Computed values

intermetallic CaNb2Ir2 (space group I4/mmm), neutral Nb-site vacancy (VNb), 25-site supercell | r²SCAN+D3(BJ)-ATM+SOC | density of states within about 0.4 eV of the Fermi energy: 0.530 states/eV per atom
Zr8Pd5Pt3Sn2Ge2Si4 (space group Cm) | PET-MAD-S 1.6 (machine-learned potential) | E_f: -0.91 eV/atom
intermetallic PtNi8(100) surface (space group I4/mmm), thickness t = 7.5 Å | HSEsol (remark: doubtful: the cells may be in different spin or electronic states, so their differences needn't come from the stated change) | work function Φ: 4.21 eV
rock-salt lead telluride (space group Fm-3m), Pt atom occupying a Pb lattice site (PtPb), substituted fraction x = 1/16 | PBEsol+U (remark: doubtful) | total magnetic moment per cell: 0.494 μB | maximum spin magnetic moment on a single atom: 0.113 μB
yttrium hafnium nitride YHf5N6 (space group C2/m), (010) surface, thickness t = 14.5 Å | HSEsol (remark: doubtful) | density of states within about 0.2 eV of the Fermi energy: 0.282 states/eV per atom
intermetallic Pt3Cu(11-20) surface (space group R-3m), thickness t = 4.1 Å | r2SCAN meta-GGA | theoretical energy gap: 0.00 eV
intermetallic MnCoPtGa (space group F-43m) | r2SCAN meta-GGA | density of states within about 0.2 eV of the Fermi energy: 0.237 states/eV per atom | ⟨vF⟩: 7.709 10⁵ m/s | near-EF spin polarization: 52.20 % | maximum spin magnetic moment on a single atom: 3.612 μB
intermetallic Sr2Rh (space group Fm-3m) | GGA-PBEsol | density of states within about 0.2 eV of the Fermi energy: 0.956 states/eV per atom | ⟨vF⟩: 3.308 10⁵ m/s
KNbO3 (space group Amm2), Ge substituting for Nb, 1 in 8 | r²SCAN+D3(BJ) | maximum spin magnetic moment on a single atom: 0.144 μB
ZrNb2N (space group P4/nmm) | MACE-MPA-0 (machine-learned potential) | cell volume per atom: 15.5 Å³ per atom
intermetallic PdAgZn2(110) surface (space group Fm-3m), thickness t = 6.5 Å | HSE06 hybrid DFT (remark: doubtful: it includes the strain energy of another functional's geometry) | γ_surf: 1.00 J m⁻²
Ag4Ge2HgS7 (space group Cc), Mn atom occupying an Ag lattice site (MnAg) (site 2 of 4), substituted fraction x = 1/8 | GGA-PBEsol (remark: doubtful: the moment doesn't fit the electron count, so bands are partly filled on this k-mesh) | theoretical energy gap between occupied and unoccupied states: 0.000 eV
intermetallic Ta5Fe(110) surface (space group P4/mmm), thickness t = 9.0 Å | HSE06 hybrid DFT | magnetic moment per atom: 0.11 μB per atom
intermetallic Mg3La3AuIn2 (space group P31m), neutral antisite Mg on the In sublattice (MgIn), 27-site supercell | AM05 | density of states within about 0.4 eV of the Fermi energy: 0.881 states/eV per atom
intermetallic SrRhZn(100) surface (space group P4/nmm), thickness t = 4.5 Å | HSE03 | theoretical energy gap: 0.00 eV
cesium yttrium indium bromide CsYIn2Br6 (space group R3) | DD-r²SCANH | theoretical widest DOS gap near the Fermi level EF: 4.971 eV | theoretical energy gap between occupied and unoccupied states: 4.971 eV
AgCaClSe (space group R-3m), Pb atom occupying an Ag lattice site (PbAg), substituted fraction x = 1/8 | vdW-DF-cx | total magnetic moment per cell: 0.926 μB | maximum spin magnetic moment on a single atom: 0.165 μB
lanthanum silver oxide La2Ag2O5 (space group C2/m), (100) surface, thickness t = 12.3 Å | HSE06 hybrid DFT | theoretical energy gap: 0.00 eV
titanium tungsten boride TiWB2 (space group Pmc21) | DFT-LDA | density of states within about 0.4 eV of the Fermi energy: 0.219 states/eV per atom
hafnium zirconium nickel germanide HfZrNi2Ge4 (space group P4mm), W atom occupying a Zr lattice site (WZr), substituted fraction x = 1/4 | HSE12 | density of states within about 0.4 eV of the Fermi energy: 0.392 states/eV per atom
intermetallic Ta5Sn(010) surface (space group Cmmm), thickness t = 13.7 Å | GGA-PBEsol | work function Φ: 5.05 eV
intermetallic AuSn2Bi(11-20) surface (space group R-3m), thickness t = 8.5 Å | rMS-RPBEl | work function Φ: 4.12 eV
MgO2 (magnesium peroxide) (space group Pa-3) | sX-LDA | theoretical widest DOS gap near the Fermi level EF: 6.545 eV | theoretical energy gap between occupied and unoccupied states: 6.545 eV [experimental value: MgO2 (Pa-3): optical gap 4.41 eV (nanostructure, UV-Vis absorption)]
intermetallic Zr5FePt2(010) surface (space group Pbam), thickness t = 10.3 Å | rMS-RPBEl (remark: doubtful: it includes the strain energy of another functional's geometry) | γ_surf: 1.65 J m⁻²
α-molybdenum diboride | v2-sregTM | density of states within about 0.4 eV of the Fermi energy: 0.502 states/eV per atom
ZnIn2S4 (ZIS) (space group R3m), two-dimensional structure, 1L nanosheet | HSE12 (remark: doubtful) | conduction band minimum below the vacuum level: 3.79 eV
K2PdF6 (potassium hexafluoropalladate(IV)) (space group P-3m1), Cu atom occupying a Pd lattice site (CuPd), substituted fraction x = 1/6 | r²SCAN+rVV10 | energy of substitution: 1.27 eV
fluorite-type PtSn2, Ru atom occupying a Sn lattice site (RuSn), substituted fraction x = 1/16 | TM | density of states within about 0.4 eV of the Fermi energy: 0.460 states/eV per atom
calcium rhodium nitride CaRhN (space group P4/mmm), (110) surface, thickness t = 7.5 Å | r2SCAN meta-GGA (remark: doubtful) | work function Φ: 3.63 eV
intermetallic Cu4ZnAl3 (space group Pmma), In atom occupying an Al lattice site (InAl) (site 1 of 3), substituted fraction x = 1/12 | r²SCAN+SOC (remark: doubtful) | energy of substitution: 0.95 eV
calcium lanthanum indium selenide Ca2LaInSe4 (space group P2/m) | r2SCAN meta-GGA | length of lattice vector a: 7.383 Å | b-axis length: 4.319 Å | c-axis lattice parameter: 7.580 Å | crystal density: 4.710 g cm⁻³ | average nearest-neighbor distance: 2.996 Å | conventional unit cell angle β: 108.6 degrees
Cd3S3TeZn (space group P1), neutral Zn-site vacancy (VZn) (next to 4 S), pure-element reservoirs, 32-atom supercell | r²SCAN+SOC (remark: doubtful: it includes the strain energy of another functional's geometry) | defect formation enthalpy ΔHf: 3.79 eV